compound & space group & system & method & remark & calculated band gap E$_{g}$ [eV] & experiment \\
\hline
MgBrAt & C2/m & 2D form, 1L & DFT (PBEsol) & - & 2.98 & - \\
cobalt monoaluminide & P3m1 & (11-20) facet, film thickness 5.3 Å & HSE03 & - & 0.00 & bulk CoAl (Pm-3m): band gap 0 eV (metallic, no gap) \\
Y3Ag8 & - & (001) film, about 11 Å thick ({210} on the underlying cubic axes), with Au for the outermost Ag & HSE12s & - & 0.00 & - \\
Ru$_{2}$CoNiAl$_{4}$ & I4/mmm & (100) facet, film thickness 6.2 Å & HSE06 hybrid DFT & - & 0.00 & - \\
Ir$_{7}$Cd & Immm & - & r2SCAN meta-GGA & - & 0.00 & - \\
BaSn2Ge2 & I4/mmm & - & HSEsol & - & 0.00 & - \\
La$_{8}$Al$_{2}$Ge & C2/m & (100) facet, film thickness 8.8 Å & r²SCAN+SOC & - & 0.00 & - \\
Y$_{2}$Sb$_{4}$O$_{8}$BrCl & I4/mmm & - & DD-RSH-CAM & - & 1.85 & - \\
tetragonal BaCuCrAs₂ & I4̄m2 & - & WC & - & 0.00 & - \\
LaAg$_{2}$Zn & R-3m & (11-20) facet, film thickness 6.9 Å & HSE12+SOC & - & 0.00 & - \\
ScAgSe2 & P-3m1 & - & GW (G0W0@r²SCAN) & - & 1.69 & - \\
Cr$_{5}$Mn & - & (100) slab, parent-cubic {100} orientation, thickness of about 13 Å, with replacement of the outermost chromium by molybdenum & HSE06 hybrid DFT & - & 0.00 & - \\
Ca$_{2}$SCl$_{2}$ & P-3m1 & - & GAM & - & 3.85 & - \\
Pd$_{5}$Al$_{6}$ & C2/m & (110) facet, film thickness 11.0 Å & r2SCAN meta-GGA & - & 0.00 & - \\
beta-BiFeO3 & Pnma & - & HSE06 hybrid DFT & not the ground state; doubtful & 1.71 & - \\
Sc$_{2}$Cu$_{2}$Bi & P4/mbm & (101) facet, film thickness 6.7 Å & r2SCAN meta-GGA & - & 0.00 & - \\
YMnVSi2 & I-4m2 & (100) surface, 5.7 Å film & r2SCAN meta-GGA & doubtful & 0.00 & - \\
MnCoCdSi & P4mm & (110) facet, film thickness 3.9 Å & r²SCAN+rVV10 & - & 0.00 & - \\
IrGe$_{4}$ & Ccce & (001) facet, film thickness 8.5 Å & HSE06 hybrid DFT & - & 0.00 & - \\
Np2Ni2In & P4/mbm & (100) surface, 7.0 Å film & HSEsol & not the ground state & 0.00 & - \\
ScZrTe & P4/nmm & (101) facet, film thickness 10.9 Å & HISS & - & 0.00 & - \\
Ta$_{4}$W$_{5}$ & I4/mmm & (101) facet, film thickness 6.1 Å & r²SCAN+SOC & - & 0.00 & - \\
Bi$_{3}$InSe$_{6}$ & P2$_{1}$/m & (010) facet, film thickness 6.2 Å & r2SCAN meta-GGA & - & 1.38 & Bi1.5In0.5Se3 (alloy, R-3m): band gap 0.6 eV (film, optical) \\
Ag$_{2}$TeSO$_{6}$ & Cm & - & HSE06+D3(BJ) & - & 0.00 & - \\